First-principles data

PBEsol run on IrCoCu₂Al₄ in Cmm2, neutral vacant aluminum site (VAl) (site 3 of 3), pure-element reservoirs, 32-atom supercell finished: formation energy = 2.9 eV
PBEsol run on α-Ga₂O₃ in R-3c, (0001) surface, film thickness 4.5 Å finished: ionization energy = 6.2 eV
PBE run on GeCSi₁₀ in Cm finished: Vickers hardness (empirical estimate) = 10.32 GPa, longitudinal speed of sound in a polycrystal = 8.302 km/s, transverse speed of sound in a polycrystal = 5.027 km/s, elastic Debye temperature = 623.1 K
r²SCAN run on Ga5PAs4 in Cm, neutral As vacancy (site 1 of 4), 30-atom cell (remark: doubtful) finished: net spin moment of the cell = 0.331 μB, largest spin moment on one atom = 0.047 μB
MACE-MPA-0 (machine-learned potential) run on ScGaYAlN₄ in Pm, neutral vacant nitrogen site (VN) (next to 2 Ga, 1 Sc and 1 Y), pure-element reservoirs, 32-atom supercell finished: formation energy = 2.5 eV
PBE run on BaHgO₂ in R-3m finished: lattice constant a = 4.192 Å, lattice constant c = 19.51 Å, density = 6.209 g/cm³, mean distance to the nearest neighbour = 2.170 Å, shortest distance between two atoms = 1.983 Å; vs measured: a = 4.099, c = 19.355 Å (powder, diffraction)
LDA run on Zr₂CS MAX phase in P6₃/mmc, hafnium atom occupying a zirconium lattice site (HfZr), substituted fraction x = 1/16 finished: density of states within about 0.4 eV of the Fermi level = 0.230 states/eV per atom
PBE run on SrCu₂O₂ in Fddd, silver atom occupying a strontium lattice site (AgSr), substituted fraction x = 1/6 finished: lattice constant a = 7.947 Å, lattice constant b = 8.057 Å, lattice constant c = 9.521 Å, mean distance from the doped site to its 6 nearest neighbours = 2.861 Å, change in volume per atom = 0.232 %
PBE run on fcc Cu, (111) surface, film thickness 4.1 Å (remark: doubtful: the k-mesh, or the interpolation on it, may be too coarse) finished: work function = 4.8 eV; vs measured: work function 4.86 eV (single crystal, (111) face, photoelectric)
PBE run on Zn2Al5 in C2/m, Ge substituting for Al (next to 6 Al and 6 Zn), 10% Ge finished: lattice constant a = 9.673 Å, lattice constant b = 2.840 Å, lattice constant c = 8.382 Å, mean distance from the doped site to its 12 nearest neighbours = 2.875 Å, change in volume per atom = 1.156 %
HSE06 run on KHS in P2₁/m finished: calculated band gap = 4.6 eV
PBEsol run on Sn₅GeSi₆P₁₂, ultrathin sheet (remark: doubtful) finished: electron affinity = 4.3 eV
PBEsol run on ordered Ga₀.₂Al₀.₈As in Imm2, (100) surface, film thickness 8.0 Å finished: mean distance to the nearest neighbour = 2.441 Å, distance between the film's outermost nuclei = 6.546 Å, shortest distance between two atoms = 2.429 Å
PET-MAD-S 1.6 (machine-learned potential) run on ordered MoAs₀.₅P₀.₅ in Pmc2₁ finished: formation energy = -0.4 eV per atom
PBE0@PBE run on sinoite (Si₂N₂O) finished: calculated band gap = 7.1 eV
PET-OMat-S+D3(BJ) (machine-learned potential) run on hexagonal La₂O₃, neutral vacant oxygen site (VO) (6-fold site), 30-atom simulation cell, La-rich chemical potentials finished: formation energy = 0.7 eV